Benchmark for alpha-S (Fddd)

Volume: calculated: HSE06+D3 24.48 Å³/atom; r2SCAN+rVV10 25.08 Å³/atom | measured: 26.15 Å³/atom (293 K, diffraction); 25.78 Å³/atom (diffraction); 25.52 Å³/atom (diffraction); 25.32 Å³/atom (diffraction)
Cohesive energy: calculated: r2SCAN+rVV10 3.08 eV/atom | measured: 276.98 kJ/mol, or 2.8707 eV per atom (standard enthalpy of atomisation)
Density: calculated: r2SCAN+rVV10 2.12 g/cm³; HSE06+D3 2.17 g/cm³ | measured: 2.06 g/cm³ (α); 2.07 g/cm³ (rhombic α, 293 K); 2 g/cm³ (293 K, crystalline)